CSi3O8 [P3m1, trigonal] / RPBE / hole mass (harmonic mean over directions) 1.335 m_e
TiMoN2 [P-6m2] / r2SCAN / formation energy -1.1 eV per atom
ZnCoTe2 [P-3m1, trigonal], -0.75% axial strain in the [11-20] direction / AM05 / volume 19 Å³ per atom
AlGaNP [Pmc21, orthorhombic], (001) in-plane biaxial strain of -0.75% / HSE06@PBE / computed band gap 1.0 eV
AlCu2Mo [F-43m, cubic] / PBE / density 7.482 g/cm³ / mean distance to the nearest neighbour 2.622 Å / lattice constant a 6.055 Å / mean distance from the Mo site to its 8 nearest neighbours 2.622 Å
ordered GaP0.5Sb0.5 [P-4m2, tetragonal], (001) in-plane biaxial strain of +2.4% / PBE / volume 26 Å³ per atom
CdMn3Te4 [P-3m1] / LDA+SOC / largest spin moment on one atom 4.022 μB
InGaAsSb [R3m], +1% biaxial strain in the (0001) plane / LDA / strain normal to the (0001) plane -0.611 %
vacancy-ordered double perovskite rubidium hexachlorostannate / HSE06 / computed band gap 3.8 eV [measured: optical gap 4.42 eV (powder, diffuse reflectance)]
NiIrSi [F-43m, cubic] / r2SCAN / volume 14 Å³ per atom
LaYSi2O7 [C2, monoclinic] / LDA (remark: doubtful) / hole mass (harmonic mean over directions) 2.401 m_e
Pb3Ba3P4S16 [C2/m, monoclinic] / PET-OMat-S (machine-learned potential) / volume 26 Å³ per atom
NbCrS4 [P-6m2, hexagonal] / rVV10 (remark: doubtful) / density of states within about 0.2 eV of the Fermi level 0.496 states/eV per atom
Hf3Ge3Si6N16 [P1, triclinic] / PBEsol / hole mass (harmonic mean over directions) 2.254 m_e
Al2InScO6 [R3, rhombohedral] / PBEsol / formation energy -2.9 eV per atom
ordered GeHf0.5Ti0.5O3 [Pmm2, orthorhombic] / PBE / volume 14 Å³ per atom
ordered Si0.5Ge0.5 [R-3m, rhombohedral] / HSE06@PBE / computed band gap 1.0 eV [measured: Si0.5Ge0.5 (alloy, amorphous): optical gap 1.45 eV (film, hydrogenated a-Si,Ge:H, about 50 at.% Ge, glow discharge, Tauc plot)]
SnTiBa2O6 [P4mm, tetragonal], +1.5% axial strain in the [110] direction / PBEsol / mean transverse strain -0.415 %
PbHgBr4, sheet / HSE06@PBE / computed smallest direct gap 3.362 eV
B5P3AsSb [R3m, rhombohedral] / r2SCAN / formation energy -0.1 eV per atom
ordered Sn0.125Ge0.125Si0.75 [Pm, monoclinic], +0.75% axial strain in the [010] direction / PBEsol / volume 22 Å³ per atom
ordered Ta0.75Nb0.25SSe [P3m1, trigonal] / PBE+D3(BJ) / volume 20 Å³ per atom
ordered Hf0.5Zr0.5NbO4 [C222, orthorhombic] / r2SCAN / computed band gap 0.0 eV
InAlPSb [R3m], -2% biaxial strain in the (0001) plane / PBE / density of states within about 0.2 eV of the Fermi level 0.126 states/eV per atom / energy relative to the unstrained cell 7.389 meV/atom / mean in-plane stress, positive in tension -2.076 GPa
CuCr4FeS8 [F-43m] / PBEsol / formation energy -0.7 eV per atom
SrFBr [P4/nmm, tetragonal], using the SrFCl cell parameters / LDA (VWN) / hole mass (harmonic mean over directions) 0.943 m_e
TaSTe [P-6m2, hexagonal] / PBE+D3(BJ) / density of states within about 0.2 eV of the Fermi level 1.110 states/eV per atom
MnVO4 [Pmn21], +2.25% shear strain between [100] and [001] / HSE06 / largest spin moment on one atom 2.694 μB
VTaO4 [P-421m, tetragonal] / LDA / net magnetic moment 0.3 μB per atom
ZrTaV2N4 [R-3m] / PET-OMAD-S (machine-learned potential) / formation energy -1.3 eV per atom
Ag2AlGaSe4 [I-4] / LDA / lowest optical phonon at the zone centre (negative if imaginary) 28.13 cm⁻¹
ordered Ga1.5Al0.5BN3 [Cm, monoclinic] / rev-vdW-DF2 / formation energy -0.6 eV per atom